DFT results

crystal; symmetry; case; method; calculated band-gap energy [eV]; experiment
GaAl2AsSb2; P3m1, No. 156; (0001)-plane biaxial strain: -0.75%; B3PW91; 1.11; -
GaP; -; (110)-plane biaxial strain: -2%; GW (G0W0 from PBE); 1.73; unstrained GaP (sphalerite, F-43m): band gap = 2.24 eV (298 K)
Ga2AlN3; P63mc; -; r2SCANh; 3.74; Ga2AlN3 (alloy, P63mc): band gap = 4.09 eV (film, photoluminescence peak)
Cd2SSe; P-4m2; -; GW (G0W0 from PBE); 1.56; -